First-principles data

## SrPd<sub>2</sub>Al<sub>3</sub> (P6/mmm)
r2SCAN meta-GGA results
closest Pd–Al contact distance: 2.63 Å
closest Sr–Pd contact distance: 3.04 Å

## Rb<sub>6</sub>HgSe<sub>4</sub> (P6<sub>3</sub>mc)
r2SCAN+rVV10 results
E_above_hull: 0.0 meV/atom
cohesive energy E<sub>c</sub>: 2.68 eV/atom
calculated density: 4.23 g/cc
formation energy per atom including spin-orbit coupling: -1.181 eV/atom
experiment: density = 4.19 g/cm³ (hexagonal, directly measured density)

## RhPt<sub>2</sub>Al<sub>3</sub> (P4/mmm)
r2SCAN meta-GGA results
bare intraband plasma frequency ħω_p: 6.14 eV
minimum unscreened plasma energy over polarizations: 5.76 eV
lowest bulk plasmon energy: 20.29 eV
−ε<sub>1</sub>/ε<sub>2</sub> at 633 nm: 0.60
fraction of incident sunlight absorbed by an opaque specimen: 36 %
visible transmittance T<sub>vis</sub> at a film thickness of 10 nm: 45 %

## BaZnCm<sub>2</sub>O<sub>5</sub> (I4/mcm)
r2SCAN meta-GGA results
formation energy from the elements: -2.97 eV/atom

## C<sub>9</sub>H<sub>5</sub>AsS<sub>2</sub> (P2<sub>1</sub>/c)
r2SCAN+rVV10 results
average QTAIM atomic volume of C: 11.4 Å^3
average QTAIM atomic volume of H: 6.2 Å^3
average QTAIM atomic volume of As: 26.9 Å^3
average QTAIM atomic volume of S: 25.9 Å^3

## Pr2NiCoO6 (R-3)
r2SCAN+U results
number of 2p electrons per oxygen atom in filled states: 5.0
occupied O 2p band center relative to the valence band maximum: -2.95 eV

## ZnS (P3m1)
r2SCAN meta-GGA results
G: 35.6 GPa
E: 92.7 GPa
Poisson ratio: 0.30
calculated density: 4.13 g/cc
bulk modulus: 78.4 GPa
A^U: 0.18
experiment: ZnS (F-43m): shear modulus = 30.9 GPa (isotropic average of measured elastic constants); ZnS (phase not stated): Young's modulus = 75 GPa (single crystal), Poisson's ratio = 0.29 (FLIR grade), density = 4.04 g/cm³; ZnS (β, F-43m): bulk modulus = 76.6 GPa

## dicalcium aluminosilicate (P2<sub>1</sub>)
r2SCAN shifted to the HSE06 gap results
static refractive index n(0): 1.65
optical permittivity ε<sub>opt</sub>: 2.73
refractive index at 589 nm: 1.67
birefringence in the long-wavelength limit: 0.002
refractive-index anisotropy at 589 nm: 0.002
Abbe's number: 63
experiment: Ca2Al2SiO7 (gehlenite, P-421m): refractive index = 1.669 (at 589 nm), size of the birefringence = 0.011

## RhCu<sub>5</sub>Au<sub>6</sub> (Immm)
r2SCAN meta-GGA results
σ<sub>abs</sub>/V for a small spherical nanoparticle in water at λ = 400–700 nm: 22 μm²/μm³
σ<sub>abs</sub>/V for a small spherical nanoparticle in water at λ = 700–1350 nm: 3.6 μm²/μm³

## BaZnTiF<sub>7</sub> (P2<sub>1</sub>/c)
r2SCAN+U results
closest Ti–F contact distance: 1.88 Å
closest Zn–F contact distance: 1.92 Å
closest Ba–F contact distance: 2.63 Å

## La<sub>2</sub>YP<sub>3</sub> (I4/mmm)
r2SCAN+rVV10 results
formation energy from the elements: -1.80 eV/atom

## Ba2PdPuO6 (Fm-3m)
r2SCAN meta-GGA results
E_above_hull: 36 meV/atom
cohesive energy E<sub>c</sub>: 5.36 eV/atom
calculated density: 8.09 g/cc
formation energy per atom including spin-orbit coupling: -2.554 eV/atom

## SrCu6Si2 (P4/mmm)
r2SCAN meta-GGA results
number of 3d electrons per copper atom in filled states: 9.8
centroid of the occupied Cu 3d PDOS (E<sub>F</sub> = 0): -3.19 eV
number of 3p electrons per silicon atom in filled states: 3.5
centroid of the occupied Si 3p PDOS (E<sub>F</sub> = 0): -3.18 eV

## KCu2F8 (I422)
r2SCAN meta-GGA results
Fermi-level density of states: 0.94 per eV per atom

## Ag<sub>2</sub>TeSe<sub>2</sub>S (Cc)
r2SCAN+rVV10 results
G: 10.5 GPa
E: 26.9 GPa
Poisson ratio: 0.28
calculated density: 6.43 g/cc
bulk modulus: 15.4 GPa
A^U: 1.9

## CaNiCu<sub>2</sub> (R-3m)
r2SCAN meta-GGA results
V<sub>zz</sub>(Ca): -3.57 ×10²¹ V/m²
asymmetry parameter η of the Ca EFG tensor: 0.00
unsigned quadrupole coupling constant (QCC) of Ca: 3.52 MHz
highest-frequency Ca NQR line: 0.754 MHz
V<sub>zz</sub>(Ni): 0.86 ×10²¹ V/m²
asymmetry parameter η of the Ni EFG tensor: 0.00